First-principles data

According to GFN1-xTB (tight binding), NbMoSe2S2 [Cm] (1/1 superlattice) has a bulk modulus of 64 GPa.
According to DFT (PBEsol), Al2PAs [R3m] has a bulk modulus of 79 GPa.
According to MACE-MPA-0 (machine-learned potential), PtAs2 [C2/c] has a bulk modulus of 113 GPa. Measurements on PtAs2 (cubic pyrite, Pa-3) find a bulk modulus of 224 GPa (powder, synchrotron X-ray diffraction in diamond anvil cell).
According to EAM (force field), CoNiCu2 [P2/m] (1 + 1 superlattice) has a bulk modulus of 141 GPa.
According to GFN1-xTB (tight binding), InGaAl4P2As4 [Pmm2] (1/1 superlattice) has a bulk modulus of 65 GPa.
According to PET-OMat-S (machine-learned potential), CsSnClI2 [P4/mmm] has a bulk modulus of 18 GPa.
According to PET-OMat-S (machine-learned potential), Cu2TlInSe2S2 [C2] (1/1 superlattice) has a bulk modulus of 54 GPa.
At the PET-OMAD-S (machine-learned potential) level, RbKCl2 [P4/mmm] (3/3 superlattice) shows a bulk modulus of 20 GPa. Experimentally, K0.5Rb0.5Cl (alloy, rock salt, Fm-3m) has a bulk modulus of 16.9 GPa (300 K, adiabatic, from single-crystal constants, resonance).
According to PBE+D3(BJ), HfSeS [P3m1] (1/1 superlattice) has a bulk modulus of 39 GPa.
According to PET-OMat-S (machine-learned potential), Ir2Ni2GeSi3 [Pm] has a bulk modulus of 179 GPa.
At the PET-OMAD-S (machine-learned potential) level, PtPdSiGe [Pmc21] (1/1 superlattice) shows a bulk modulus of 158 GPa.
At the PET-OMat-S (machine-learned potential) level, PdNiTe2Se2 [P2] (2/2 superlattice) shows a bulk modulus of 50 GPa.
According to PET-OMAD-S+D3(BJ) (machine-learned potential), Cd3ZnTe2Se2 [Pm] has a bulk modulus of 52 GPa.
At the PET-MAD-S 1.6 (machine-learned potential) level, YAgMg [P63/mmc] shows a bulk modulus of 53 GPa.
According to SevenNet-0 (machine-learned potential), Sc4AlGaN6 [P4/mmm] (1/1 superlattice) has a bulk modulus of 236 GPa.
According to DFT (r2SCAN), zinc-blende GaSb has a bulk modulus of 53 GPa. As measured, it has a bulk modulus of 56.4 GPa.
At the DFT (PBEsol) level, Rb2NaAuO [P4/mmm] shows a bulk modulus of 22 GPa.
At the PET-MAD-S 1.6 (machine-learned potential) level, HfMgZn4 [Pmma] (2/2 superlattice) shows a bulk modulus of 87 GPa.
At the optB88-vdW level, NbWMo6 [Pmmm] (1/1 superlattice) shows a bulk modulus of 253 GPa.
At the SevenNet-0 (machine-learned potential) level, Li4TeSeO6 [P1] (1 + 1 superlattice) shows a bulk modulus of 39 GPa.
At the PET-OMat-S (machine-learned potential) level, ScInGaN3 [Cm] shows a bulk modulus of 139 GPa.
At the EAM (force field) level, TiWAl2Co2 [P-4m2] (2/2 superlattice) shows a bulk modulus of 148 GPa.
At the PET-OMAD-S (machine-learned potential) level, InGaSeS [P21] (2/2 superlattice) shows a bulk modulus of 30 GPa.
According to DFT (r2SCAN), InGaPAs [Pmm2] (3/3 superlattice) has a bulk modulus of 70 GPa.
At the MACE-MPA-0 (machine-learned potential) level, Cu2ScAlO4 [P-3m1] (1/1 superlattice) shows a bulk modulus of 136 GPa.
At the MACE-MPA-0 (machine-learned potential) level, HfSnGeSiO8 [P2] (2/2 superlattice) shows a bulk modulus of 203 GPa.
At the PET-MAD-S 1.6 (machine-learned potential) level, In4AsPSb2 [P-42m] (1/1 superlattice) shows a bulk modulus of 51 GPa.
According to MACE-MPA-0+D3(BJ) (machine-learned potential), Mg3AsP [Cmme] (1/1 superlattice) has a bulk modulus of 58 GPa.
At the PET-MAD-S 1.6 (machine-learned potential) level, Mo6IrPt [Pm-3] (1/1 superlattice) shows a bulk modulus of 211 GPa.
According to PET-OMat-S (machine-learned potential), SrGaSi [Pmma] (1/1 superlattice) has a bulk modulus of 48 GPa.
According to PET-MAD-S 1.6 (machine-learned potential), ZrTaSi2 [Pmn21] has a bulk modulus of 166 GPa.
At the PET-OMAD-S+D3(BJ) (machine-learned potential) level, In4AlGaN6 [Pc] (2/2 superlattice) shows a bulk modulus of 152 GPa.